compound	space group	case	functional	remark	result	experimental value
YPdBC	P4/nmm	(100) surface, 7.4 Å film	r²SCAN+D3(BJ)	-	calculated electronic band gap 0.00 eV	-
InSb2Te3Se	Pm	-	r²SCAN+D3(BJ)	doubtful: it includes the strain energy of another functional's geometry	ΔE_mix vs. R-3m InSb2Te4 and R-3m InSb2Se4 8.240 meV per atom	-
hexagonal Ba4PdCuZn2	P-6m2	-	HSE06	-	density of states within about 0.2 eV of the Fermi energy 0.699 states/eV per atom	-
CdIn2SnAs4	I-42m	Bi substituting for Sn, 1 in 4	GAM	-	calculated gap between the highest occupied and lowest unoccupied levels 0.000 eV	-
hexagonal Zr3Ti3GaBi2	P-62m	-	AM05	-	density of states within about 0.4 eV of the Fermi energy 0.583 states/eV per atom	-
tetragonal Nb5IrRh4	P4/mmm	-	EV93	-	density of states within about 0.2 eV of the Fermi energy 0.837 states/eV per atom	-
tetragonal TiCo2Al2	I4/mmm	neutral interstitial H (H(i)), 25-atom cell, from the pure elements	PBEsol	-	ΔEf -0.26 eV	-
M'-YTaO4	P2/c	Mn substituting for Ta, 1 in 4	HSE06	-	calculated widest DOS gap near the Fermi level EF 2.037 eV; calculated gap between the highest occupied and lowest unoccupied levels 2.037 eV; total magnetic moment per cell 2 Bohr magnetons; max. atomic spin moment ms 1.926 Bohr magnetons	YTaO4 (P2/c): optical gap 5.1 eV (at an unstated temperature, from absorption and luminescence, on a powder)
trigonal MgZr6Bi2	P31m	neutral Mg on the Zr site (Mg(Zr)) (12-fold site), 27-atom cell, from the pure elements	HSE06	doubtful: it includes the strain energy of another functional's geometry	ΔEf 0.43 eV	-
trigonal WTiSiC3(11-20) slab	P3m1	7.9 Å film	r²SCAN+SOC	-	WF 4.10 eV	-
trigonal Ca3Cu2Mn2Sb4	P-3m1	neutral Ca vacancy (V(Ca)) (9-fold site), 33-atom cell	r2SCAN	-	density of states within about 0.4 eV of the Fermi energy 0.205 states/eV per atom; degree of spin polarisation around EF -5.14 %; total magnetic moment per cell 0.413 Bohr magnetons; max. atomic spin moment ms 4.070 Bohr magnetons	-
orthorhombic IrAl3(001) slab	Cmcm	4.2 Å film	r2SCAN	-	specific surface energy 1.90 J m⁻²	-
monoclinic RuBiO4	P21/c	-	HSE06	doubtful: it includes the strain energy of another functional's geometry	E_form -0.85 eV atom⁻¹	-
ScAg3As2O8	C2/m	S substituting for O (site 1 of 3), 1 in 16	HSE06	-	lattice constant a 9.439 Å; b 5.768 Å; unit-cell edge length c 7.287 Å; avg. dopant–NN distance 2.090 Å; change in cell volume per atom 3.653 %	-
Pb5Se2Te3	Immm	(100) surface, 8.9 Å film	HISS	doubtful: the cells may differ in a second way, such as a distortion that only some of them made, so their differences needn't come from the stated change	calculated smallest direct gap 1.518 eV	-
AgCuSb	P4/nmm	-	vdW-DF3-opt2	without LO-TO splitting	highest-frequency Γ mode without LO–TO splitting 170 cm-1	-
tetragonal ordered PbSe0.8Te0.2(001) slab	I4/mmm	15.4 Å film	LDA	-	calculated smallest direct gap 0.345 eV	-
KNa2Cu3P2	R-3m	neutral P vacancy, 32-atom cell, from the pure elements	MACE-MPA-0 (machine-learned potential)	-	ΔEf 2.34 eV	-
La3CdAlS7	P63	neutral Li interstitial, 24-atom cell, from the pure elements	N12	doubtful: it includes the strain energy of another functional's geometry	ΔEf 0.00 eV	-
tetragonal Ru2CoNi2Al5(110) slab	P4/mmm	8.3 Å film	HSE06	-	density of states within about 0.2 eV of the Fermi energy 0.269 states/eV per atom; degree of spin polarisation around EF 0.99 %; max. atomic spin moment ms 1.591 Bohr magnetons	-
orthorhombic Sc3As2S(010) slab	Immm	8.0 Å film	HSE06	doubtful: it includes the strain energy of another functional's geometry	specific surface energy 0.68 J m⁻²	-
cubic ordered LaIn0.5Ga0.5(110) slab	Fm-3m	13.5 Å film	v2-sregTM	-	density of states within about 0.2 eV of the Fermi energy 0.774 states/eV per atom	-
La2SbSe	R-3m	(11-20) surface, 6.6 Å film	HSEsol	-	WF 3.19 eV	-
hexagonal Mg3ZnAl3	P63/m	Ga atom occupying an Al lattice site (Ga(Al)), 1 in 12	LDA	doubtful	density of states within about 0.4 eV of the Fermi energy 0.371 states/eV per atom	-